Calculated properties

Be2TeSe in P-4m2; PET-OMAD-S+D3(BJ) (machine-learned potential); enthalpy of mixing ΔH_mix from the F-43m end members BeTe and BeSe: 37.45 meV atom⁻¹
wulfenite (PbMoO4) in I41/a; PET-OMAD-S (machine-learned potential); Hill-averaged shear modulus G_H: 24.62 GPa; E_Hill: 66.10 GPa; stiffness matrix element C11: 107.1 GPa; stiffness matrix element C12: 67.07 GPa; stiffness matrix element C13: 50.11 GPa; stiffness matrix element C33: 88.76 GPa [measured: shear modulus 24.5 GPa (wulfenite, single crystal, 298 K, isotropic average), Young's modulus 66 GPa, C11 108 GPa (wulfenite, single crystal, 298 K), C12 61.9 GPa (single crystal), C13 52.8 GPa (experiment of Coquin 1971), C33 93.2 GPa (single crystal)]